ZnIn2SiO6 [R3] by MVS → theoretical bandgap 2.99 eV
HfZrAg10 [I4/mmm] by HSE06 → theoretical bandgap 0.00 eV
SrO2 (strontium peroxide) [C2/c, No. 15], under 2.5 GPa by HSE06 → theoretical bandgap 5.10 eV
gallium aluminum nitride (GaAl3N4) [P-4m2, No. 115] by evGW0@PBEsol → theoretical bandgap 4.75 eV [measured: Al0.75Ga0.25N (alloy, wurtzite, P63mc): band gap = 5.25 eV (film, 300 K, deep-UV photoluminescence)]
manganese gallium germanide (MnGaGe) [P4/nmm, No. 129], under uniaxial strain of -0.8% in the [100] direction by LDA+SOC → theoretical bandgap 0.00 eV
Ge3C [P-6m2] by optB86b-vdW → theoretical bandgap 0.00 eV
Li2HfBr6 [R-3] by RS-DDH → theoretical bandgap 5.48 eV
sodium scandium sulfide (NaScS2) [R-3m, No. 166] by PBEsol → theoretical bandgap 1.55 eV
magnesium zinc oxide (Mg5ZnO6) [P4/mmm, No. 123], under 3 GPa by r2SCAN0 → theoretical bandgap 6.05 eV
Zn2STe [P3m1, No. 156], biaxially strained by -1.2% in the (11-20) plane by HISS → theoretical bandgap 1.56 eV [measured: unstrained ZnS0.5Te0.5 (alloy): band gap = 2.36 eV]
LiF2H [P63/mmc] by HISS → theoretical bandgap 11.89 eV
sodium rubidium sulfide (NaRbS) [P4_2/mmc, No. 131] by evGW0@r2SCAN → theoretical bandgap 3.40 eV
Mo2TaS5Se [P3m1, No. 156] by PBEsol → theoretical bandgap 0.00 eV
BaPbO3 (barium metaplumbate) [R3m, No. 160] by HSE06 → theoretical bandgap 0.00 eV
MgZn4Se5 [I-4] by LDA → theoretical bandgap 1.32 eV
Rh-Ni compound Rh2Ni3 [Immm, No. 71], (100) in-plane biaxial strain of -1.5%, no out-of-plane cell relaxation by PBEsol → theoretical bandgap 0.00 eV
zinc mercury sulfide (ZnHgS2) [P3m1, No. 156], at the lattice parameters of ZnHgSe2 by PBE0 → theoretical bandgap 1.58 eV
Al3GaN2As2 [P3m1, No. 156] by r²SCAN → theoretical bandgap 0.00 eV
CuPt-ordered InAlP2 [R3m], +2% uniaxial strain along [0001] by HSE06 → theoretical bandgap 1.95 eV [measured: In0.5Al0.5P (zincblende random alloy, F-43m): smallest direct gap = 2.6 eV (film, low-temperature optical absorption)]
MgZnTe2 [P-4m2] by r2SCAN+D4 → theoretical bandgap 2.28 eV
yttrium iron gallium carbide (YFe2Ga2C) [P4/mmm, No. 123], biaxially strained by +3% in the (001) plane by SOGGA → theoretical bandgap 0.00 eV
HfSiO4 [I41/amd] by HSE06 → theoretical bandgap 7.31 eV [measured: HfSiO4 (amorphous): band gap = 6.0 eV]
2H-silicon carbide, under uniaxial strain of +0.5% in the [11-20] direction by r²SCAN → theoretical bandgap 2.65 eV [measured: unstrained SiC (2H, P63mc): band gap = 3.3 eV]
Al-Sc-Ru compound AlSc3Ru2 [P4/mmm, No. 123] by PBEsol → theoretical bandgap 0.00 eV
lanthanum chromium silicide (LaCrSi2) [Cmcm, No. 63] by r²SCAN (remark: not the ground state) → theoretical bandgap 0.00 eV
yttrium scandium indium nitride (Y2ScInN4) [Cmmm, No. 65], under uniaxial strain of -2% in the [010] direction by RS-DDH → theoretical bandgap 1.55 eV
Al4As2PSb [I-4, No. 82], at the lattice parameters of Ga4As2PSb by HSE06 → theoretical bandgap 1.69 eV
Cu2SiS3 [Cmc21] by HISS → theoretical bandgap 2.77 eV [measured: Cu2SiS3 (phase not stated): band gap = 2.56 eV]
indium aluminum phosphide (In2Al3P5) [Imm2, No. 44] by HSE06 → theoretical bandgap 2.25 eV
ReO3-type calcium hexafluorozirconate, biaxially strained by +0.8% in the (001) plane by DD-RSH-CAM → theoretical bandgap 14.37 eV
WC-type molybdenum mononitride [P-6m2, No. 187] by GW (G0W0 from PBEsol) → theoretical bandgap 0.00 eV [measured: MoN (hexagonal, ordered, P63mc): band gap = 0 eV (a metal, no gap)]
rock-salt gallium nitride by LDA → theoretical bandgap 0.42 eV [measured: GaN (P63mc): band gap = 3.34 eV]